First-principles data

Within HSE06+D3, monoclinic Br2 Nb1 Se2 in #12 is found to have a theoretical min. direct gap of 1.915 eV.
Within HSE06 hybrid DFT, rhombohedral B12 C1 Si1 in #160 is found to have a density of states N(E) averaged over approximately E_F ± 0.4 eV of 0.143 states/eV per atom and a maximum zone-centre phonon frequency ω_max of the modelled cell of 1124 cm⁻¹.
tetragonal Ag1 Cu1 Hf2 in #123 was studied in PET-OMAD-S (machine-learned potential), where its frequency of the lowest Γ-point optical mode (negative values denote imaginary frequencies) equals 78.77 cm⁻¹.
rhombohedral Cd1 O1 in #160 was studied in DFT (PBEsol) (remark: without LO-TO splitting), where its ω_max(Γ) equals 447 cm⁻¹. As measured, Cd1 O1 (rocksalt, Fm-3m) has a highest zone-centre phonon of 262 cm⁻¹ (infrared measurements).
Within DFT (PBEsol), monoclinic As3 Cs4 P1 Si2 in #8 is found to have an atomic volume of 34.0 A^3/atom.
trigonal Hg4 Se5 Sn2 Te1 in #156 was studied in DFT-LDA, where its density of states N(E) averaged over approximately E_F ± 0.4 eV equals 0.182 states/eV per atom.
tetragonal Au1 Rh1 in #141 (in the unit cell of RhPt) was studied in r2SCAN+D3(BJ), where its density of states N(E) averaged over approximately E_F ± 0.2 eV equals 0.709 states/eV per atom, its mean Fermi velocity ⟨v_F⟩ equals 4.393 10⁵ m/s, its spin polarization near the Fermi level equals -39.41 % and its largest local magnetic moment (spin contribution) equals 0.955 μB.
ZrTiAu in I4mm was studied in MS2, where its density of states N(E) averaged over approximately E_F ± 0.2 eV equals 0.473 states/eV per atom and its mean Fermi velocity ⟨v_F⟩ equals 3.679 10⁵ m/s.
Within LMBJ, Au2CaGeSe2Te2 in C2 is found to have a harmonic average of the effective mass of holes over crystal directions of 0.812 m_e.
Within r2SCAN meta-GGA, orthorhombic K1 La1 O6 Ti2 in #44 (remark: doubtful) is found to have a harmonic average of the effective mass of holes over crystal directions of 2.366 m_e.
tetragonal In1 La1 Lu2 in #123 was studied in r2SCAN meta-GGA, where its ΔE_f equals -0.27 eV per atom.
YW2Si2C in P4/mmm was studied in DFT (PBEsol), where its frequency of the lowest Γ-point optical mode (negative values denote imaginary frequencies) equals 112.5 cm⁻¹, its ρ_ab (phonon-limited, 300 K) equals 39.05 uOhm cm, its c-axis electron-phonon resistivity at room temperature equals 44.11 uOhm cm, its electron-phonon coupling parameter equals 0.695 and its electron mean free path λ (300 K) equals 4.017 nm.
Within rev-vdW-DF2, tetragonal Ag1 Rh2 Ti3 in #123 is found to have a net spin moment of 0.15 μ_B/atom.
Cu2ZrBi2 in P-3m1 was studied in PET-OMAD-S (machine-learned potential), where its bulk modulus K equals 42 GPa.
Within HSE06 hybrid DFT, hexagonal C1 Si1 Ti2 in #194 (+1.5% (0001) biaxial strain) (remark: doubtful) is found to have a density of states N(E) averaged over approximately E_F ± 0.2 eV of 0.284 states/eV per atom.
CuAu-ordered CuInSe2 was studied in r2SCAN meta-GGA (remark: without LO-TO splitting), where its ω_max(Γ) equals 208 cm⁻¹. In the lab, CuInSe2 (I-42d) shows a highest zone-centre phonon of 212 cm⁻¹ (unpolarised far-infrared reflectivity).